GeTaCSn (Pmm2), at 15 GPa by DFT-PBE => volume per atom 17.5 Å³/atom
hafnium zirconium molybdenum nitride (HfZrMo4N6) (P312, No. 149), under biaxial strain of -0.5% in the (0001) plane by DFT-PBEsol => volume per atom 10.3 Å³/atom
Ruddlesden-Popper Sr2SnO4 (I4/mmm) by PET-OMAD-S (machine-learned potential) => volume per atom 14.7 Å³/atom
NaLaZn2Cd2P4 (Pm, No. 6) by DFT-PBEsol => volume per atom 20.8 Å³/atom
Zr3N2O3 (Cmc21, No. 36), under biaxial strain of -1.5% in the (001) plane by PET-OMAD-S+D3(BJ) (machine-learned potential) => volume per atom 13.7 Å³/atom
HfSnSSe3 (P3m1) by SevenNet-l3i5+D3(BJ) (machine-learned potential) => volume per atom 24.5 Å³/atom
L12 Fe3Pt (Pm-3m), +1% uniaxial strain along [001] by PET-OMat-S (machine-learned potential) => volume per atom 13.1 Å³/atom; vs measured: unstrained Fe3Pt (Pm-3m): volume = 12.97 Å³/atom (diffraction)
Al6P5As (P3m1, No. 156) by GFN1-xTB (tight binding) => volume per atom 21.5 Å³/atom
Ta6ZrSiC4 (P-6m2, No. 187) by DFT-PBE => volume per atom 13.8 Å³/atom
intermetallic WMo2 (Fmmm, No. 69), under biaxial strain of -0.75% in the (001) plane by DFT-PBE => volume per atom 15.8 Å³/atom
Zr3Ge3N8 (R3, No. 146) by DFT (r2SCAN) => volume per atom 12.8 Å³/atom
Cr3C2N (P-62m), +0.8% biaxial strain in the (0001) plane by AM05 (remark: doubtful) => volume per atom 8.0 Å³/atom